formula	symmetry	case	theory	remark	result	experiment
Hg3Zn	Fm-3m	-	PBEsol	-	ρ_calc 12.82 g/cm^3; avg. NN distance rNN 3.039 Å; cell length a 7.019 Å; smallest separation between any mercury atom and another atom 3.039 Å	-
BiCdClSe2	-	2D sheet	GLLB-SC	-	computed electronic band gap 1.73 eV	-
hcp Ir	P63/mmc, #194	(0001) plane strained biaxially by -2%	GFN1-xTB (tight binding)	-	elastic strain energy 11.90 meV/atom; ⟨σ∥⟩ (tension positive) -6.281 GPa	-
CuGaOS	P3m1, #156	-	PW91	-	N(E) within ~0.2 eV of EF 0.308 states/eV per atom	-
BiClTe	P63mc, #186	(0001) plane strained biaxially by +3%	PBE+D3(BJ)	-	atomic volume 33.0 Å3/atom	-
CoCuO6Sr2	P4/mmm, #123	+1% uniaxial strain parallel to [100]	PBEsol	-	magnetization M 0.31 Bohr magnetons per atom	-
cubic Br3CsGe	-	-	SCAN	-	directional harmonic mean hole mass ⟨1/mh*⟩⁻¹ 0.060 m_0	-
BiGe2LiO6	P4/mmm, #123	under 6 GPa pressure	HSE06+D3(BJ)	-	computed electronic band gap 2.64 eV	-
Ga3In2N5	R3m, #160	-	PBEsol	-	G_VRH 73.50 GPa; modulus of elasticity (Hill average) 191.2 GPa; elastic constant C11 274.8 GPa; elastic constant C12 102.5 GPa; elastic constant C13 87.45 GPa	-
α-N4Si3	P31c, #159	(0001) plane strained biaxially by -1.6%	PBEsol	-	static εr 8.2	unstrained N4Si3 (α, P31c): static permittivity 7.68 (CVD, at 35 GHz, density 3.15 g/cm3)
Al2As4Ga3InP2	P1, #1	-	GFN1-xTB (tight binding)	-	total energy with respect to the P1 configuration with 50% unlike-atom pairs 2.820 meV/atom	-
AlMg	P4/mmm, #123	-	PBEsol	-	N(E) within ~0.4 eV of EF 0.394 states/eV per atom; energy per atom referenced to the R-3m atomic arrangement -33.01 meV/atom	-
Pb2HfSnO6	I4mm	-	PBEsol+U	-	effective mass of electrons 0.31 m_0	-
CuAu-ordered InGaP2	P-4m2	-	revPBE+D3(BJ)	without LO-TO splitting	top zone-centre optical mode 346 cm^-1	InGaP2 (alloy, F-43m): highest zone-centre phonon 372 cm⁻¹ (infrared transmission)
ZrSiC2	R3m	-	r2SCAN	-	effective mass of electrons 0.52 m_0	-
Ba2ZrTiO6	P4/mmm	-	PBEsol	-	computed minimum direct energy gap 2.005 eV	-
rhombohedral AlLaO3	-	+2.25% uniaxial strain parallel to [11-20]	MACE-MPA-0 (machine-learned potential)	-	lowest optical phonon frequency at Γ (imaginary shown as negative) 39.49 cm^-1	-
NiPdSi2	Pmc21, #26	-2.4% uniaxial strain parallel to [100]	PET-MAD-S 1.6 (machine-learned potential)	-	elastic strain energy 1.894 meV/atom; uniaxial stress (tension positive) -1.835 GPa	-
WMoIrO9	P4mm	at 3 GPa	PBEsol	-	dilatation ΔV/V -1.268 %	-
S2SeSn2Te	P3m1, #156	P3m1-type order, 10% pairs of dissimilar atoms	PBE+D3(BJ)	-	N(E) within ~0.4 eV of EF 0.256 states/eV per atom; total energy with respect to the P3m1 configuration with 40% unlike-atom pairs -0.202 meV/atom	-
In2GaAs3	I-4m2	-	r2SCAN	without LO-TO splitting	top zone-centre optical mode 242 cm^-1	-
Ge5Si3	P3m1, #156	-	r2SCAN	-	lowest optical phonon frequency at Γ (imaginary shown as negative) 61.14 cm^-1	-
CGa2S	P3m1, #156	(0001) plane strained biaxially by +3%	PBE	doubtful	cell length a 3.642 Å; avg. NN distance rNN 2.131 Å; d_min(S–first shell) 2.406 Å; maximum distance from S to its first-shell neighbors 2.406 Å	-
As3Ga2In5P4	R3m, #160	(11-20) plane strained biaxially by +2%	PET-OMat-S (machine-learned potential)	-	atomic volume 26.9 Å3/atom	-
Hf2Zr2Si3Ge	Pm	-1.2% biaxial strain in the (001) plane	PBEsol	-	N(E) within ~0.2 eV of EF 0.265 states/eV per atom; elastic strain energy 4.238 meV/atom; ⟨σ∥⟩ (tension positive) -3.309 GPa	-
IPZr	-	2D sheet, biaxially strained in plane by +1%	LDA	doubtful	EA 4.95 eV	-
Ge3N8Sn3	P-6, #174	-	PET-OMat-S (machine-learned potential)	-	elastic constant C44 40.69 GPa; Voigt-Reuss-Hill Poisson ratio ν_VRH 0.273; calculated Vickers hardness (empirical relation) 7.458 GPa; vL (polycrystal) 5.340 km s⁻¹; shear sound speed (polycrystalline) 2.983 km s⁻¹; elastic Debye temperature θD 404.0 K	-
Hf3O8Zr	Amm2, #38	-1% uniaxial strain parallel to [001]	HSE06@PBE	-	computed minimum direct energy gap 6.461 eV	-
ZnSnS3	R3c	-	PET-OMat-S+D3(BJ) (machine-learned potential)	-	formation energy from the elements -0.53 eV atom⁻¹	-
O2PbSn	P4mm, #99	+1% uniaxial strain parallel to [110]	LDA	-	atomic volume 18.1 Å3/atom	-
Pd2Ni2AuIn5	Pm	-1% biaxial strain in the (001) plane	PBEsol	doubtful	N(E) within ~0.2 eV of EF 0.408 states/eV per atom; elastic strain energy 1.706 meV/atom	-
Hf2N4TaTi	P2/m, #10	-	PBEsol	-	N(E) within ~0.2 eV of EF 0.386 states/eV per atom	-